DFT results

With optB88-vdW, we obtain for CsSnI3 [Pnma] (remark: it relaxed far from the starting structure) a calculated VBM–CBM gap of 0.98 eV.

With rev-vdW-DF2, we obtain for Rh [Fm-3m] a cell volume per atom of 13.8 Å^3/atom. In the lab, it shows a volume of 13.75 Å³/atom (diffraction).

With PBE, we obtain for B2 YMg [Pm-3m] a modulus of elasticity in shear (isotropic) of 21.1 GPa, a tensile modulus (isotropic) of 54.1 GPa, a ν_iso of 0.282, a stiffness matrix element C11 of 52.7 GPa, a stiffness matrix element C12 of 35.6 GPa and a stiffness matrix element C13 of 35.6 GPa. As measured, it has a shear modulus of 26.8 GPa (Voigt average from measured stiffnesses), a C11 of 53.3 GPa and a C12 of 36.4 GPa.

Calculations on gahnite (ZnAl2O4) with LDA (remark: the highest polar mode's) yield a TO phonon frequency at Γ of 662 cm-1.